Computed values

| Crystal | Space group | Case | Method | Remark | Result | expt. |
|---|---|---|---|---|---|---|
| HfZrTi2O8 | Pmm2 | under uniaxial strain of +3.6% in the [001] direction | MACE-MPA-0+D3(BJ) (machine-learned potential) | without LO-TO splitting | highest zone-center phonon 648 cm⁻¹ | - |
| pyrite PdSe2 | - | pressure: 3 GPa | AM05 | doubtful: it includes the strain energy of another functional's geometry | enthalpy relative to the octahedral (1T) structure 37.36 meV/atom | - |
| ZrTi5N6 | C2/m | - | PBEsol | - | volume 9.8 Å³ per atom | - |
| dhcp Al | P63/mmc | - | rSCAN | - | density of states within about 0.2 eV of the Fermi level 0.371 states/eV per atom; mean Fermi velocity 13.57 10⁵ m/s | - |
| ZnSe | P4/nmm | -3% biaxial strain in the (001) plane | PBEsol+D3(BJ)-ATM | - | computed band gap 1.51 eV | unstrained ZnSe (zincblende, F-43m): band gap 2.7 eV (298 K) |
| W3AlC2 | P63/mmc | - | PBEsol | - | density of states within about 0.4 eV of the Fermi level 0.660 states/eV per atom | - |
| cubic SrRuO3 | Pm-3m | pressure: 2.5 GPa | PET-OMat-S (machine-learned potential) | - | volume 12.3 Å³ per atom | SrRuO3 (Pnma) at ambient pressure: volume 12.08 Å³/atom (diffraction) |
| Y2GeSiO7 | Cm | (010) in-plane biaxial strain of -0.5% | SevenNet-l3i5 (machine-learned potential) | - | volume 13.9 Å³ per atom | - |